Cr₄NiGaS₈ [F4̄3m, no. 216] was studied in vdW-DF, where its DOS within ~0.4 eV of EF equals 0.402 states/eV per atom, its spin polarization P close to the Fermi level equals 70.01 % and its largest atomic spin magnetic moment equals 2.873 μB.
Au₆Sn₅ [C2/c, no. 15] ((001) in-plane biaxial strain of -0.75%) was studied in GGA-PBEsol (remark: doubtful: the k-mesh, or the interpolation on it, may be too coarse), where its DOS within ~0.4 eV of EF equals 0.364 states/eV per atom.
In4GaAlN3As3 [Cm] (at 5 GPa) was studied in GGA-PBEsol, where its DOS within ~0.4 eV of EF equals 0.184 states/eV per atom.
Within TM, Ta₂Sn₂S₇Se [P3m1, no. 156] (under 1 GPa pressure) is found to have a DOS within ~0.4 eV of EF of 0.303 states/eV per atom.
Within GGA-PBEsol, ZnV₂O₄ [I4₁/amd, no. 141] (under 4 GPa pressure) is found to have a DOS within ~0.4 eV of EF of 0.603 states/eV per atom and a largest atomic spin magnetic moment of 1.510 μB. Measurements on ZnV2O4 (I41/amd) at ambient pressure find an ordered moment of 0.65 μB (for V, 1.8 K, neutron powder diffraction).
MnFe₂Ni₈ [C2/m, no. 12] (uniaxial strain ε = +1.2% along [100]) was studied in r²SCAN, where its DOS within ~0.4 eV of EF equals 0.748 states/eV per atom, its spin polarization P close to the Fermi level equals -60.28 % and its largest atomic spin magnetic moment equals 3.556 μB.
FeNi₉Zn₂ [P4/mmm, no. 123] (under 2.5 GPa pressure) was studied in GGA-PBEsol, where its DOS within ~0.4 eV of EF equals 1.051 states/eV per atom, its spin polarization P close to the Fermi level equals -32.42 % and its largest atomic spin magnetic moment equals 2.611 μB.
Within rev-vdW-DF2, ScBN₂ [P6̄m2, no. 187] (in the unit cell of AlBN₂) is found to have a DOS within ~0.4 eV of EF of 0.604 states/eV per atom.
Within r²SCAN, HfZr₂VN₄ [C2, no. 5] is found to have a DOS within ~0.4 eV of EF of 0.296 states/eV per atom, a spin polarization P close to the Fermi level of 7.10 % and a largest atomic spin magnetic moment of 1.972 μB.
Within GGA-PBEsol, manganese mononitride [I4/mmm, no. 139] ((100) in-plane biaxial strain of +1%) is found to have a DOS within ~0.4 eV of EF of 0.521 states/eV per atom, a largest atomic spin magnetic moment of 2.818 μB, a strain energy of 2.377 meV per atom and an average in-plane normal stress (+ tensile, − compressive) of 4.527 GPa. In experiments on unstrained MnN (θ, tetragonally distorted rocksalt, I4/mmm), the ordered moment is 3.3 μB (for Mn, 298 K, neutron powder diffraction).
Within HSE, V10CuAu [C2/m] is found to have a DOS within ~0.4 eV of EF of 0.662 states/eV per atom.
Within MS-B86bl, Ti₂Rh₂Co₂ZnAl [P4̄m2, no. 115] (P4̄m2 ordered phase, 67% dissimilar pairs) is found to have a DOS within ~0.4 eV of EF of 0.593 states/eV per atom.
Within BEEF-vdW, CeIr₃ [R3̄m, no. 166] (ε = +1.6% along [112̄0], all other strain components zero) is found to have a DOS within ~0.4 eV of EF of 2.001 states/eV per atom, a strain energy of 4.215 meV per atom and an axial stress under uniaxial loading (tensile positive) of 4.689 GPa.
Pd₄CdO₈ [R3̄m, no. 166] was studied in DFT-LDA, where its DOS within ~0.4 eV of EF equals 0.613 states/eV per atom.
Within r²SCAN, TiMoTaC₃ [C2/c, no. 15] is found to have a DOS within ~0.4 eV of EF of 0.378 states/eV per atom and an energy difference ΔE with respect to the Imm2 ordered configuration of -0.493 meV per atom.
Within DFT-LDA, HfCoSi [Pnma, no. 62] ((001) in-plane biaxial strain of +2.4%) is found to have a DOS within ~0.4 eV of EF of 0.698 states/eV per atom.